How well do first-principles methods describe V2Ga5 (P4/mbm)?

Formation energy. Calculations give -0.305 eV/atom with r²SCAN, -0.225 eV/atom with GGA-PBE, -0.317 eV/atom with r²SCAN+rVV10 and -0.321 eV/atom with revTPSS. Experiment gives -116 kJ/mol, or -0.172 eV/atom (formation enthalpy, powder, 298 K, direct synthesis calorimetry).

Band gap. Calculations give 0.00 eV with r²SCAN+rVV10, 0.00 eV with GGA-PBE, 0.00 eV with HSE, 0.00 eV with revTPSS and 0.00 eV with r²SCAN. In the lab it is 0 eV (Mn2Hg5 type, a metal, no gap).

Volume. Calculations give 15.28 Å³/atom with r²SCAN+rVV10, 15.45 Å³/atom with r²SCAN, 15.47 Å³/atom with GGA-PBE and 14.82 Å³/atom with revTPSS. Measurements give 15.47 Å³/atom (diffraction).